1. InAl4P5 (R3m, rhombohedral), pressure: 4.5 GPa: GFN1-xTB (tight binding) (remark: without LO-TO splitting) highest phonon wavenumber at q = 0 (without LO–TO splitting) 445 cm^-1
2. Be3ZnS2Se2 (R3m, rhombohedral): DFT (PBEsol) (remark: without LO-TO splitting) highest phonon wavenumber at q = 0 (without LO–TO splitting) 611 cm^-1
3. LiNbO3-type MgTiO3 (R3c): DFT (PBEsol) (remark: without LO-TO splitting) highest phonon wavenumber at q = 0 (without LO–TO splitting) 782 cm^-1; vs measured: MgTiO3 (R-3): highest zone-centre phonon 714 cm⁻¹ (powder, 293 K, Raman spectroscopy)
4. HfSc2B6 (P6/mmm, hexagonal): DFT (PBEsol) (remark: without LO-TO splitting) highest phonon wavenumber at q = 0 (without LO–TO splitting) 817 cm^-1
5. CsMg4PAs2 (P4/mmm, tetragonal), (100) plane strained biaxially by +2%, remaining dimensions unchanged: r2SCAN meta-GGA (remark: without LO-TO splitting) highest phonon wavenumber at q = 0 (without LO–TO splitting) 317 cm^-1
6. K2CdGeS4 (I-4): DFT (PBEsol) (remark: without LO-TO splitting) highest phonon wavenumber at q = 0 (without LO–TO splitting) 379 cm^-1
7. RhAl3 (C2/c, monoclinic): DFT (PBEsol) (remark: without LO-TO splitting) highest phonon wavenumber at q = 0 (without LO–TO splitting) 410 cm^-1
8. MgMn3SeSTe2 (Pm, monoclinic): DFT (PBEsol) (remark: not the ground state; without LO-TO splitting) highest phonon wavenumber at q = 0 (without LO–TO splitting) 306 cm^-1
9. CaMg3H4P4 (P2, monoclinic): DFT (PBEsol) (remark: without LO-TO splitting) highest phonon wavenumber at q = 0 (without LO–TO splitting) 2194 cm^-1
10. ScVB4 (P6/mmm): DFT (PBEsol) (remark: without LO-TO splitting) highest phonon wavenumber at q = 0 (without LO–TO splitting) 865 cm^-1
11. YCdNS (R-3m, rhombohedral): r2SCAN+D3(BJ) (remark: without LO-TO splitting) highest phonon wavenumber at q = 0 (without LO–TO splitting) 347 cm^-1
12. Ca2Cu2PAs (P-6m2, hexagonal), -0.8% [1-100] uniaxial strain: DFT (PBEsol) (remark: without LO-TO splitting) highest phonon wavenumber at q = 0 (without LO–TO splitting) 288 cm^-1
13. Ni5Ag3 (Cmmm): DFT (PBEsol) (remark: without LO-TO splitting) highest phonon wavenumber at q = 0 (without LO–TO splitting) 259 cm^-1
14. VTiRh6 (P4/mmm): PET-MAD-S 1.6 (machine-learned potential) (remark: without LO-TO splitting) highest phonon wavenumber at q = 0 (without LO–TO splitting) 253 cm^-1
15. anticotunnite Li2O, (001) biaxial strain, ε = -1.2%: r2SCAN meta-GGA (remark: without LO-TO splitting) highest phonon wavenumber at q = 0 (without LO–TO splitting) 695 cm^-1; vs measured: unstrained Li2O (antifluorite, Fm-3m): highest zone-centre phonon 520 cm⁻¹ (powder, Raman spectroscopy)
16. Ti3Sn2S5Se5 (P3m1, trigonal), pressure: 8 GPa: r2SCAN+D3(BJ) (remark: without LO-TO splitting) highest phonon wavenumber at q = 0 (without LO–TO splitting) 387 cm^-1